Calculated properties

AlFe3Co2O8 [#160] by PBE+U -> net spin moment 1.07 μB/atom
Ca2LiGe2 [#127] by DFT (r2SCAN) -> E_f -0.60 eV per atom
KCrC2O6 [#148] by DFT (r2SCAN) (remark: the magnetic order is undecided) -> maximum atomic magnetic moment μ_max 2.44 Bohr magnetons, magnetic polarization J 0.29 T, ferromagnetic stabilization energy relative to the lowest competing magnetic order 0.0 meV per magnetic atom
CsLiPtSe3 [P21/m] by hybrid DFT (HSE06) -> calculated smallest direct band-gap energy Eg,dir 1.53 eV
low-temperature monoclinic Cr2Sr3O8 by r2SCAN+U -> average volume per atom 13.9 Å^3/atom [expt.: Cr2Sr3O8 (R-3m): volume = 13.89 Å³/atom (diffraction)]
cubic double perovskite FeCoSr2O6 by r2SCAN+U -> E_f -2.05 eV per atom
Nb2Mg5Se4Cl8 [#164] by r2SCAN+rVV10 -> average volume per atom 21.3 Å^3/atom
Sc3Rh5In2 [R-3m] by DFT (r2SCAN) -> average volume per atom 16.4 Å^3/atom
TbAuGe [P63mc] by DFT (r2SCAN) -> E_f -0.94 eV per atom
CrMnSe2Br [#62] by r2SCAN+rVV10 -> D_calc 5.22 g cm⁻³, decomposition energy (negative if stable) 38 meV/atom, cohesive energy per atom 3.77 eV per atom
CuMn2TiO6 [P-1] by DFT (r2SCAN) (remark: the magnetic order is undecided) -> maximum atomic magnetic moment μ_max 3.86 Bohr magnetons, magnetic polarization J 0.00 T, ferromagnetic stabilization energy relative to the lowest competing magnetic order -45 meV per magnetic atom
Co2BaO4 [#11] by hybrid DFT (HSE06) -> net spin moment 0.00 μB/atom
Al2CuHf4 [#65] by DFT (r2SCAN) -> E_f -0.33 eV per atom
CoCuKSe2 [#66] by r2SCAN+rVV10 -> calculated smallest direct band-gap energy Eg,dir 0.86 eV
PdMnF4 [#47], transition: Curie by r2SCAN+U fit to orders, mean field -> mean-field estimate of the Curie point from Jij fitted to spin-configuration energies 351 K
ScKBr4 [#88] by DFT (r2SCAN) -> D_calc 3.12 g cm⁻³, decomposition energy (negative if stable) 70 meV/atom, cohesive energy per atom 3.62 eV per atom
VCl2 [Pnnm] by r2SCAN+U+rVV10 -> D_calc 3.24 g cm⁻³ [expt.: VCl2 (P-3m1): density = 3.09 g/cm³ (293 K)]
NaAgO2 [Cmcm] by DFT (r2SCAN) -> D_calc 4.71 g cm⁻³, cohesive energy per atom 3.15 eV per atom
CrLiS [#216] by hybrid DFT (HSE06) -> E_f -0.87 eV per atom
Be17Mn2 [#166], transition: Curie by r2SCAN linear response -> Weiss temperature from linear-response exchange parameters 1814 K, linear-response magnon bandwidth W 606 meV
Rb2OHBr [#11] by r2SCAN+rVV10 -> net spin moment 0.00 μB/atom
chalcopyrite beryllium silicon nitride by DFT (r2SCAN) -> net spin moment 0.00 μB/atom
Ni3Ta [#194] by DFT (r2SCAN) -> average volume per atom 12.0 Å^3/atom [expt.: Ni3Ta (Pmmn): volume = 12.22 Å³/atom (diffraction)]
HgTl4Te3 [#140] by hybrid DFT (HSE06) -> calculated Eg 0.00 eV
Al3O3N [#44] by r2SCAN+D4 -> E_f -2.80 eV per atom
ThFeI4Cl2 [#12] by r2SCAN+U -> maximum atomic magnetic moment μ_max 3.59 Bohr magnetons, magnetic polarization J 0.00 T, ferromagnetic stabilization energy relative to the lowest competing magnetic order -2 meV per magnetic atom
CuAlS2 [P3m1] by r2SCAN+rVV10 -> average volume per atom 16.2 Å^3/atom [expt.: CuAlS2 (I-42d): volume = 18.57 Å³/atom (diffraction)]
NbLiN2 [#62] by DFT (r2SCAN) -> E_f -1.14 eV per atom
PtCeSi3 [#107] by DFT (r2SCAN) -> E_f -0.85 eV per atom
InHo3NF [#123] by DFT (r2SCAN) -> E_f -1.66 eV per atom
FeMgLiH7 [#31] by DFT (r2SCAN) -> net spin moment 0.00 μB/atom
AuLaAs [#62], nonmagnetic calculation by DFT (r2SCAN) -> average volume per atom 23.5 Å^3/atom